formula; symmetry; system; functional; remark; result; lab value
InAl2P3; C2/m, #12; at 1 GPa; GGA-PBEsol; doubtful; mean electron mass 0.21 m_e; -
MnCo2In; Fm-3m, #225; -; HSE12; -; computed band gap 0.00 eV; -
Cr4CoNiB4; Pmmm, #47; +1% biaxial strain in the (100) plane; GGA-PBEsol; -; "density of states within about 0.2 eV of the Fermi level 0.673 states/eV per atom; energy relative to the unstrained cell 2.468 meV/atom; mean in-plane stress, positive in tension 4.527 GPa"; -
Ge6Si5C3; Cm, #8; at 6 GPa; r²SCAN; -; density of states within about 0.4 eV of the Fermi level 0.057 states/eV per atom; -
Sc3O; R-3c, #167; -; GGA-PBEsol; -; density of states within about 0.2 eV of the Fermi level 1.092 states/eV per atom; -
Mo4Te5S3; Cm, #8; -; r²SCAN+rVV10; -; volume 22.9 Å³/atom; -
SO3; P21/c; -; SevenNet-0+D3(BJ) (machine-learned potential); -; volume 13.5 Å³/atom; volume = 13.78 Å³/atom (diffraction)
URuGa5; P4/mmm, #123; -; GGA-PBEsol; not the ground state; net moment 0.22 μB/atom; -
Pt6AgAu; P4/mmm; -3% biaxial strain in the (001) plane; r²SCAN; doubtful; energy relative to the unstrained cell 21.61 meV/atom; -
CaSnCl6; R-3, #148; -; SCAN+rVV10; -; computed smallest direct gap 3.421 eV; -
MoIr2Co; Ama2, #40; +2% uniaxial strain along [100]; r²SCAN; -; volume 13.9 Å³/atom; -
Sc2MnZrO6; R3, #146; -; PBEsol+DMFT; -; "largest lasting moment of a d shell in the paramagnet 4.832 μB; largest instantaneous moment of a d shell 4.849 μB"; -
La2Cu2AlInGa4; Pmm2, #25; -0.75% biaxial strain in the (100) plane; HSE; -; volume 19.9 Å³/atom; -
Ba2Pt4GeSb3; P-4m2; +0.8% biaxial strain in the (110) plane; OFR2; doubtful; density of states within about 0.2 eV of the Fermi level 0.571 states/eV per atom; -
InPbSb; P63mc; -; HSE; -; computed band gap 0.00 eV; -
Rb2AlGaS4; C2, #5; -; GGA-PBEsol; doubtful: the cell may not be fully relaxed; computed band gap 2.96 eV; -
NaSeO4; P-1, #2; -; PBEsol+D3; -; mean electron mass 0.99 m_e; -
Fe5CoRh2; I4/mmm, #139; -1.5% biaxial strain in the (001) plane; GGA-PBEsol; -; "lattice constant a 5.696 Å; lattice constant c 5.912 Å; density 9.419 g/cm³; mean distance to the nearest neighbour 2.498 Å; shortest distance from Fe to its first shell of neighbours 2.498 Å; longest distance from Fe to its first shell of neighbours 2.498 Å"; -
Nb2BiO6; C2/m, #12; -; MACE-MPA-0 (machine-learned potential); -; energy of formation -2.37 eV/atom; -
TiNbCo2Cu; Cmmm; -; r²SCAN+rVV10; -; computed band gap 0.00 eV; -
PtPd2Tl; P4/mmm, #123; -; GGA-PBEsol; -; elastic Debye temperature 223.1 K; -
Mn2Fe5In; I4/mmm, #139; -; GGA-PBEsol; -; "shear modulus (Hill average) 60.89 GPa; Young's modulus (Hill average) 164.1 GPa; elastic constant C11 277.8 GPa; elastic constant C12 76.08 GPa; elastic constant C13 182.0 GPa; elastic constant C33 214.3 GPa"; -
VPt4Se8Te2; P3m1, #156; -; PBEsol+DMFT; -; "largest lasting moment of a d shell in the paramagnet 1.848 μB; largest instantaneous moment of a d shell 2.419 μB; mass enhancement of the quasiparticles 2.650"; -
TiMoCo5Pt; Pmm2, #25; -; PET-OMat-S (machine-learned potential); -; volume 12.1 Å³/atom; -